Calculated properties

Within r²SCAN, LaGa6 (P4/nbm, No. 125) is found to have a V/N of 20.3 Å³ per atom.
Within r²SCAN, CaLa2Rh (R3m, No. 160) is found to have a V/N of 36.7 Å³ per atom.
Ca2PtB10 (Pbam, No. 55) was studied in r²SCAN, where its V/N equals 10.5 Å³ per atom.
K2P3 (Fddd, No. 70) was studied in r2SCAN+rVV10, where its V/N equals 28.0 Å³ per atom.
Within r²SCAN, NbV5Rh2 (P-4m2, No. 115) is found to have a V/N of 14.0 Å³ per atom.
Within r²SCAN, AgCoCr4Se8 (F-43m, No. 216) is found to have a V/N of 21.0 Å³ per atom.
Within r2SCAN+U, CaPuO2(SeO3)2 (P-1, No. 2) is found to have a V/N of 15.4 Å³ per atom.
La6Cu2Au (Immm, No. 71) was studied in r²SCAN, where its V/N equals 29.5 Å³ per atom.
LaCu3Si2 (C2/m, No. 12) was studied in r²SCAN, where its V/N equals 16.4 Å³ per atom.
Within r²SCAN, Sc6Pt5Ag (Immm, No. 71) is found to have a V/N of 18.0 Å³ per atom.
Within r2SCAN+rVV10, Cs3LaI6 (P42/m) is found to have a V/N of 48.0 Å³ per atom.
As measured, C3H10Br3NSn (P21) has a volume of 14.41 Å³/atom (diffraction). Within r2SCAN+rVV10, C3H10Br3NSn (P2_1, No. 4) is found to have a V/N of 13.5 Å³ per atom.
TiV2Al2 (P4/mbm) was studied in r²SCAN, where its V/N equals 15.4 Å³ per atom.
C9H14N3O10S3Tb (P-1, No. 2) was studied in r2SCAN+rVV10, where its V/N equals 10.1 Å³ per atom.
SrCuHgF6 (C2, No. 5) was studied in r²SCAN, where its V/N equals 14.7 Å³ per atom.
V4Mo2Ga3C3 (C2/c, No. 15) was studied in r²SCAN, where its V/N equals 12.2 Å³ per atom.